DFT results

Compound & Symmetry & System & lab value & Method & Remark & Result \\
\hline
orthorhombic Zr$_{2}$SiGe & Immm, No. 71 & - & - & PET-OMAD-S (machine-learned potential) & - & V/N 18 Å^3/atom \\
monoclinic SiSn & Cm, No. 8 & -0.75% (001) biaxial strain & - & DFT-r2SCAN & - & V/N 27 Å^3/atom \\
tetragonal niobium monophosphide & I4$_{1}$md, No. 109 & -2.4% (100) biaxial strain & - & DFT-PBE & - & V/N 16 Å^3/atom \\
ferroelectric orthorhombic zirconium oxide & - & - & ZrO2 (phase not stated): band gap 5.8 eV (indirect) & DFT-PBEsol & - & calculated electronic band gap 3.8 eV \\
orthorhombic Ba$_{2}$BiTaO$_{6}$ (barium bismuth tantalum oxide) & Pmm2, No. 25 & +1.5% (100) biaxial strain & - & DFT-PBE & without LO-TO splitting & highest optical phonon frequency at Γ 745 cm-1 \\
tetragonal Sr$_{2}$TiNbO$_{6}$ (strontium titanium niobium oxide) & P4/mmm, No. 123 & +3% (001) biaxial strain & - & MACE-MPA-0 (machine-learned potential) & - & V/N 14 Å^3/atom \\
rhombohedral InBPAs & R3m, No. 160 & - & - & DFT-PBEsol & - & minimum optical phonon frequency ω$_{min}$ at the Γ point (imaginary modes negative) 69.32 cm-1 \\
trigonal MgZnO$_{2}$ (magnesium zinc oxide) & P3m1, No. 156 & +3% (0001) biaxial strain & - & DFT-PBE & - & unit-cell edge length a 3.399 Å; unit-cell parameter c 5.018 Å; ρ$_{calc}$ 4.024 g/cm^3; avg. NN distance r$_{NN}$ 2.018 Å; shortest O nearest-neighbour distance 2.015 Å; longest O–neighbour distance in the first coordination sphere 2.030 Å \\
HfMoO5 & Pm & +3% biaxial strain in the (001) plane & - & DFT-PBE & - & direction-averaged hole mass m$_{h}$ (harmonic mean) 2.311 m₀; ΔE vs. the undeformed cell 17.30 meV per atom; mean in-plane stress σ$_{∥}$ (positive = tensile) 6.368 GPa \\
rhombohedral AgCuTa$_{2}$O$_{6}$ (silver copper tantalum oxide) & R32, No. 155 & - & - & DFT-PBEsol & - & unit-cell edge length a 5.314 Å; unit-cell parameter c 14.06 Å; ρ$_{calc}$ 9.118 g/cm^3; avg. NN distance r$_{NN}$ 2.025 Å; shortest Ag nearest-neighbour distance 2.257 Å; longest Ag–neighbour distance in the first coordination sphere 2.257 Å \\
orthorhombic AlB$_{7}$N$_{8}$ & Cmm2, No. 35 & -1% axial strain in the [001] direction & - & PBE+D3(BJ) & - & V/N 9 Å^3/atom \\
rhombohedral MnFeO$_{3}$ (manganese iron oxide) & R3c, No. 161 & at 6 GPa & - & PBE+U & doubtful & mean density of states in a window of roughly ±0.2 eV centred on E$_{F}$ 0.386 states/eV per atom; spin polarisation near the Fermi level -14.13 % \\
hexagonal Ti$_{3}$C$_{2}$Ge & P6$_{3}$/mmc, No. 194 & at 3 GPa & - & PET-OMat-S (machine-learned potential) & - & V/N 12 Å^3/atom \\
MoW3O8 & - & sheet & - & DFT-PBEsol & - & calculated electronic band gap 1.3 eV \\
cubic Pd-Zn-Al compound PdZnAl & F$\bar{4}$3m, No. 216 & - & - & MACE-MPA-0 (machine-learned potential) & - & minimum optical phonon frequency ω$_{min}$ at the Γ point (imaginary modes negative) 161.1 cm-1 \\
rhombohedral LaBiFe$_{2}$O$_{6}$ (lanthanum bismuth iron oxide) & R32, No. 155 & - & - & DFT-PBEsol & - & mean density of states in a window of roughly ±0.2 eV centred on E$_{F}$ 0.544 states/eV per atom; spin polarisation near the Fermi level -65.18 %; maximum atom-resolved spin moment 2.682 μB \\
monoclinic CaGa$_{4}$O$_{7}$ (calcium gallium oxide) & C2/c, No. 15 & -2% axial strain in the [001] direction & unstrained CaGa4O7 (C2/c): volume 13.36 Å³/atom (diffraction) & GFN1-xTB (tight binding) & - & V/N 13 Å^3/atom \\
hexagonal AuCoAs (gold cobalt arsenide) & P$\bar{6}$2m, No. 189 & at 7.5 GPa & - & DFT-PBEsol & - & unit-cell edge length a 7.186 Å; unit-cell parameter c 2.867 Å; ρ$_{calc}$ 12.85 g/cm^3; avg. NN distance r$_{NN}$ 2.515 Å; longest Co–neighbour distance in the first coordination sphere 2.867 Å; ΔV/V$_{0}$ -4.731 % \\
rhombohedral Al$_{2}$PAs & R3m, No. 160 & - & - & DFT-PBEsol & - & V/N 22 Å^3/atom \\
Ru4Ge3Si & R3 & - & - & PET-OMat-S (machine-learned potential) & - & V/N 14 Å^3/atom \\
cubic iron platinum & Pm$\bar{3}$m, No. 221 & - & FePt (L1_0, P4/mmm): saturation moment per atom 1.7 μB (approximate value, magnetometry) & LAK & not the ground state & magnetic moment per atom 1.8 μB/atom \\
Pt3TeSe5 & P31m & - & - & DFT-PBEsol & - & mean density of states in a window of roughly ±0.2 eV centred on E$_{F}$ 0.293 states/eV per atom \\
trigonal Zn$_{3}$CdS$_{2}$Se$_{2}$ & P3m1, No. 156 & -2.4% (0001) biaxial strain & - & SevenNet-l3i5 (machine-learned potential) & - & ΔE vs. the undeformed cell 8.834 meV per atom; mean in-plane stress σ$_{∥}$ (positive = tensile) -2.612 GPa \\
trigonal AlGaB$_{2}$N$_{4}$ & P3m1, No. 156 & -1.5% (0001) biaxial strain & - & MACE-MPA-0 (machine-learned potential) & - & V/N 8 Å^3/atom \\
tetragonal Pb$_{2}$HfTiO$_{6}$ (lead hafnium titanium oxide) & P4mm, No. 99 & - & - & WC & - & electron effective mass m* 0.83 m₀ \\
Sn2Cd6Se5Te3 & Pm & on the lattice of Sn2Ge6Se5Te3 & - & rVV10 & - & avg. NN distance r$_{NN}$ 2.897 Å; average Cd-site bond length (3 nearest neighbors) 2.930 Å \\
InGaSb2 & P3m1 & - & - & DFT-PBEsol & without LO-TO splitting & highest optical phonon frequency at Γ 205 cm-1 \\
In3GaP3As & R3m & +2% biaxial strain in the (0001) plane & - & DFT-PBEsol & - & ΔE vs. the undeformed cell 7.894 meV per atom; mean in-plane stress σ$_{∥}$ (positive = tensile) 2.531 GPa \\
HAlO2 & Pmn21 & - & - & PET-MAD-S 1.6 (machine-learned potential) & - & energy relative to the Pa$\bar{3}$ phase -148.6 meV per atom \\
rhombohedral Hg$_{2}$SSe & R$\bar{3}$m, No. 166 & - & - & PET-MAD-S 1.6 (machine-learned potential) & - & C44 13.43 GPa; Poisson's ratio from the Hill-averaged bulk and shear moduli 0.392; longitudinal acoustic velocity (polycrystalline average) 3.011 km/s; v$_{t}$ (polycrystal) 1.271 km/s; Debye temperature derived from elastic moduli 151.5 K \\
trigonal HfZr$_{2}$N$_{3}$ (hafnium zirconium nitride) & P$\bar{3}$m1, No. 164 & - & - & DFT-PBEsol & - & enthalpy of formation -2.0 eV/atom \\
monoclinic Bi$_{2}$Ba$_{2}$O$_{2}$Se$_{3}$ & C2/m, No. 12 & +1.5% axial strain in the [010] direction & - & DFT-PBE & - & direction-averaged hole mass m$_{h}$ (harmonic mean) 0.430 m₀ \\